Calculated properties

formula  symmetry  case  theory  remark  result  measured
GaAlSb2  P-4m2  interstitial O atom, ordered alloy  HSE06  a lower state may be missing; this method missed its lab check  highest stable charge 0.00 e; lowest stable charge -2 e  -
4H-SiC(0001):H (1 ML H on the top Si layer) after substitution of 6.1 H nm⁻² by Cl  -  removal of one surface atom as SiCl(g), 0.98 nm² supercell  rev-vdW-DF2//r2SCAN+rVV10  not checked against measurements; an upper bound; on the hexagonally stacked one of this polytype's two terraces  removal energy (at the easiest site found, with any ligands taken from the surface) 8.96 eV  -
Nb4N3  I4/mmm  interstitial B diffusion, kick-out of N by B, fastest direction within the (001) plane, 1 bar each of B2H6 and H2, dilute limit, no compound formation  r2SCAN+rVV10 + harmonic transition-state theory on rescaled r2SCAN geometries and vibrations  not checked against measurements; a lower path may have been missed; beyond the dilute limit, so only a formal value  log10 of the permeability in atoms/(m s) (100 °C) -20.4; log10 of the permeability in atoms/(m s) (400 °C) 1.1; log10 of the permeability in atoms/(m s) (800 °C) 11.3  -
platinum dialuminide  Fm-3m  freestanding 1.67-nm-thick (100)-oriented thin film, 11-atomic-layer slab, Al termination on both surfaces, 300 K, current ∥ [001]  r²SCAN  not checked against measurements  ballistic conductance per width (Fermi level shifted by -0.2 eV) 17.3 G₀/nm; ballistic conductance per width (Fermi level shifted by -0.1 eV) 17.0 G₀/nm; ballistic conductance per width (Fermi level shifted by +0.1 eV) 16.7 G₀/nm; ballistic conductance per width (Fermi level shifted by +0.2 eV) 16.4 G₀/nm  -
a-InGaZnO (In:Ga:Zn = 5:1:6)  -  O atom (bonded to 1 In and 3 Zn; 3.33 Å from the defect) at interstitial H (charge -1; as a hydroxyl; nearest metals Zn at 2.5 Å, Zn at 2.6 Å, Ga at 2.6 Å, Zn at 2.7 Å and Zn at 3.0 Å)  r²SCAN  not checked against measurements; a learned potential made the glass; it may ionize in a larger cell; metals trap two of the electrons, and in HSE06 such forms are almost never as stable as charge +1; includes a lasting rearrangement of the glass; without the cell's charged background, about 0.2 eV higher per unit of positive charge; with the core hole its sign may differ  initial-state O 1s binding-energy shift (relative to its element's mean in the defect-free film) 0.21 eV; initial-state O 1s binding-energy shift (relative to the same atom without the defect) -0.33 eV  -
bare Si(001) slab with the (2×1) reconstruction  -  band of the antisymmetric Ge-H stretch of GeH2 bonded to two Ge (one mode per cell) at the reacting site after the step Ge2H6(g) → Ge2H5* + H* (at neighbouring atoms of two dimers in one row (bare Si and bare Ge)), 2.4 nm² surface cell  PBEsol  not checked against measurements; the product may have lower forms  infrared intensity (per cell, field normal to the surface) 0.5 km/mol  -
β-Ga2O3  C2/m  Fe on Ga's site next to Mg on Ga's site, charge -1, spin 5/2, on the Ga site with 6 O at a mean 2.00 Å and the Ga site with 6 O at a mean 2.00 Å, about C1 symmetry, nucleus: Mg with 6 O at 2.00 to 2.14 Å, part of the defect, 3.01 Å from the atom with the most spin  HSE06  the isotropic part lacks core polarization  principal ²⁵Mg hyperfine value (smallest in size) -0.06 MHz; principal ²⁵Mg hyperfine value (middle in size) -0.09 MHz; principal ²⁵Mg hyperfine value (largest in size) -0.59 MHz  -
C vacancy near the 4H-SiC/nitrided SiO2 interface, polar faces  -  0.8 Å into the 4H-SiC from interface 2, the C face, (000-1), of 4H-SiC against nitrided SiO2, at a site bonded to 1 O + 3 Si  TASK  one site in one model; the defect moves or rebonds away from this site; the same calculation in HSE06 missed its lab check  effective correlation energy U (charge +1) -0.14 eV  -
fluorinated wurtzite ZnO(10-10) with 11.9 F/nm²  -  ligand transfer F* + AlCl(CH3)2 → CH3* + AlFCl(CH3), which hands CH3 to a top Zn atom (originally bonded to 4 F and 1 O), 1.34 nm² supercell  RPBE//r2SCAN+rVV10  r2SCAN+rVV10 missed its lab check on barriers; a higher saddle may lie on the way; a lower path may exist; a more strongly bound state lies off this path; the surface is metastable, as it has a lower form  overall barrier (largest rise from any state to a later one, desorption included) 0.93 eV  -
N dangling bond back-bonded to two Si with F added, near the interface of Si3N4 with the polar faces of GaN  -  amorphous Si3N4 on GaN(000-1) (N face), interface no. 2, 2.5 Å from the interface into the Si3N4  HISS  one site in one model; shallow levels aren't counted; a lower structure may be missing; the passivant doesn't stay bonded at the defect; the defect moves or rebonds away from this site  stable charge with the Fermi level at the VBM of GaN 2 e; stable charge with the Fermi level at the CBM of GaN 0.00 e  -
wurtzite AlN  P63mc  S on N's site next to Si on Al's site, charge +1, spin 1/2, about Cs symmetry, nucleus: Al with 4 N at 1.89 to 1.93 Å, 3.28 Å from the atom with the most spin  PBEsol on HSE06 geometries  the isotropic part lacks core polarization  isotropic ²⁷Al hyperfine coupling a 65.6 MHz; axial ²⁷Al hyperfine coupling b (A∥ = a + 2b) 2.45 MHz  -
Ru-for-Ni substitution at the Σ11 (113)[1-10] symmetric tilt grain boundary in cubic fluorite-type NiSi2  -  solute concentration at the boundary of 1 atom/0.72 nm²  PBEsol  not checked against measurements  segregation energy from a substitutional site in bulk NiSi2 (negative if bound) (most stable site) -0.17 eV  -
gas-phase dissociation MoCl5(py)⁺ → MoCl4(py)⁺ + Cl  -  py: pyridine  ωB97M-V//ωB97X-D3(BJ)  not checked against measurements; far from the other functionals  dissociation energy at 0 K 1.13 eV  -
a-InGaZnO (In:Ga:Zn = 1:4:1)  -  O atom (neighbours Ga at 1.90 Å (which has 4 O), Ga at 1.92 Å (4 O), In at 2.08 Å (4 O); 2.44 Å from the defect) at an O vacancy (charge 0; the missing O was bonded to 3 Ga; nearest metals Ga at 1.4 Å, Ga at 1.7 Å, Ga at 2.0 Å, Ga at 3.3 Å and Ga at 3.7 Å)  r2SCAN with a full core hole  such values missed their lab check; a learned potential made the glass; includes a lasting rearrangement of the glass  shift of the onset of the O K-edge absorption (relative to the same atom without the defect) 0.78 eV; shift of the centroid of the O K-edge absorption (relative to the same atom without the defect) -0.64 eV  -
monoclinic hafnium oxide  -  substitutional Cd impurity at the Hf site, charge -1, spin 1/2, about C1 symmetry, nucleus: Cd with 7 O at 2.15 to 2.46 Å, part of the defect, 2.46 Å from the atom with the most spin  HSE06  this charge is never the stable one; the isotropic part lacks core polarization  isotropic ¹¹¹Cd hyperfine coupling a 141 MHz; axial ¹¹¹Cd hyperfine coupling b (A∥ = a + 2b) -12.2 MHz  -
a-InGaZnO (In:Ga:Zn = 1:3:6)  -  O atom (bonded to 1 In and 3 Zn at 1.94 to 2.29 Å), defect-free, melt-quenched sample 7  r²SCAN  such values missed their lab check; a learned potential made the glass  quadrupole coupling C_Q of ¹⁷O 2.89 MHz; field-gradient asymmetry η 0.44  -
titanium  P6_3/mmc  interstitial carbon at the prism-plane ⟨a⟩-type edge dislocation, b = 1/3⟨11-20⟩, ξ ∥ [0001], gliding on (1-100), periodic images of the defect 9.2 Å apart along the line  PBEsol  -  distance from C to its nearest atom (at the core) 2.07 Å; Löwdin charge of C (at the core) -0.89 e; distance of its best site from the core's centre 6.8 Å; excess Voronoi volume of its best site in the clean core 4.0 %  -
amorphous Ga-Zn oxide (Ga:Zn = 1:2)  -  O atom (bonded to 1 Ga and 3 Zn; 3.30 Å from the defect) at an O vacancy with one H 2.6 Å away (charge -1; as H on metal; the missing O was bonded to 4 Zn; the metals nearest to the vacant site are Zn at 1.5 Å, Zn at 1.6 Å, Zn at 1.8 Å, Zn at 2.1 Å and Zn at 3.5 Å)  r²SCAN  not checked against measurements; a learned potential made the glass; metals trap two of the electrons, and in HSE06 such forms are almost never as stable as charge +1; without the cell's charged background, about 0.2 eV higher per unit of positive charge; with the core hole its sign may differ  initial-state O 1s binding-energy shift (relative to its element's mean in the defect-free film) 0.17 eV; initial-state O 1s binding-energy shift (relative to the same atom without the defect) -0.26 eV  -
zinc blende SiGe  -  substitutional Ta impurity at the Si site, ordered alloy, q = -1, S = 1, approximately Td symmetry  PBEsol on HSE06 geometries  -  net spin on all the Ge atoms 0.50 electrons; net spin on all the Si atoms 0.39 electrons; net spin on all the Ta atoms 1.11 electrons  -
Al4Sb3As  P-43m  substitutional Pt impurity at the Al site, atomically ordered alloy, each species in equilibrium with its pure elemental phase  HSE06  a hybrid suits this metal reservoir poorly; not checked against measurements  formation energy with Fermi level in mid gap 1.47 eV; most stable charge with Fermi level in mid gap 0.00 e; formation energy with Fermi level at valence band top (charge +1) 1.12 eV; formation energy with Fermi level at valence band top (charge 0) 1.47 eV; formation energy with Fermi level at valence band top (charge -1) 2.21 eV; formation energy with Fermi level at valence band top (charge -2) 3.61 eV  -
OsAl  Pm-3m  -  RPBE on r2SCAN geometries  -  formation energy -0.4 eV/atom  formation enthalpy = -77 kJ/mol (powder, direct synthesis calorimetry)
a-In-Ga-O (cation ratio In:Ga = 2:1)  -  O atom (bonded to 4 In; 3.32 Å from the defect) at an O vacancy (charge 0; the missing O was bonded to 1 In and 2 Ga; nearest metals Ga at 1.7 Å, Ga at 2.0 Å, In at 2.4 Å, In at 2.9 Å and Ga at 3.7 Å)  r²SCAN  such values missed their lab check; a learned potential made the glass; it may ionize in a larger cell; the sign means little, as η is near 1  quadrupole coupling C_Q of ¹⁷O -2.25 MHz; field-gradient asymmetry η 0.94  -
Ir(111) surface with a 1/4 ML (2×2) oxygen overlayer in fcc hollow sites  -  C atom (bonded to 3 H and N; one of 2 alike) of intact adsorbed SiH3(NMe2), coverage 0.98 × 10¹⁴ cm⁻²  r2SCAN+rVV10  at best metastable, as a reacted form is lower  shortest bond length C-H 1.09 Å; longest bond length C-H 1.10 Å; bond length C-N 1.49 Å; height above the adsorbate-free surface's top heavy atom 1.8 Å  -
a-InGaZnO (In:Ga:Zn = 1:2:1)  -  O atom (bonded to 1 In, 2 Ga and 1 Zn at 1.85 to 2.33 Å), defect-free, melt-quenched sample 6  HSE06 on r2SCAN geometries  such values missed their lab check; a learned potential made the glass  quadrupole coupling C_Q of ¹⁷O 4.12 MHz  -